DFT results

r²SCAN run on hexagonal NbPtCu (P-6m2) finished: volume = 14.8 Å³ per atom
r²SCAN run on Heusler YCu2In (Fm-3m) finished: volume = 17.9 Å³ per atom [lab value: volume 17.98 Å³/atom (diffraction)]
SevenNet-l3i5 (machine-learned potential) run on LaNiRuGe2 (I-4m2) finished: volume = 18.4 Å³ per atom
rVV10 run on monoclinic ZrSnTe4 (P2/m) finished: volume = 33.1 Å³ per atom
LDA run on cubic Ti3SnC (Pm-3m) finished: volume = 14.4 Å³ per atom
r²SCAN run on rhombohedral DyTlSe2 (R-3m) finished: volume = 29.1 Å³ per atom
MACE-MPA-0+D3(BJ) (machine-learned potential) run on cubic LiHfRhPb (F-43m) finished: volume = 16.7 Å³ per atom
GGA-PBEsol run on tetragonal NbPd4 (I4/m) finished: volume = 14.9 Å³ per atom
r²SCAN run on trigonal Sr5V4O15 (P-3m1) finished: volume = 11.8 Å³ per atom
r²SCAN run on tetragonal La5Au (P4/mmm) finished: volume = 33.3 Å³ per atom
r²SCAN run on monoclinic Mg8Ru3RhIr2Au2 (Pm) finished: volume = 15.2 Å³ per atom
PET-OMat-S (machine-learned potential) run on orthorhombic SrBaCaNSb (Pmmm) finished: volume = 28.9 Å³ per atom